Calculated properties

With r²SCAN, we obtain for an In substitutional on Fe in perovskite FeSrO3 (1 in every 7 substituted) a lattice constant a of 3.870 Å, a mean distance from the doped site to its 6 nearest neighbours of 2.086 Å and a change in volume per atom of 3.392 %.

Calculations on a Cl substitutional on O (5-fold site) in TiLaNO2 [No. 24] (25% Cl doping) with r²SCAN yield a lattice constant a of 5.740 Å, a lattice constant b of 5.801 Å, a lattice constant c of 8.478 Å, a mean distance from the doped site to its 2 nearest neighbours of 2.465 Å and a change in volume per atom of 14.62 %.

Calculations on Fr2AgF6 [Fm-3m] with r²SCAN yield a lattice constant a of 9.238 Å.

In the lab, PbCO2Cl (C2/m) shows a = 5.941, b = 5.871, c = 9.421 Å (powder X-ray diffraction, on the paper's own axes). With HSE, we obtain for PbCO2Cl [C2/m] a lattice constant a of 6.043 Å, a lattice constant b of 5.987 Å and a lattice constant c of 9.622 Å.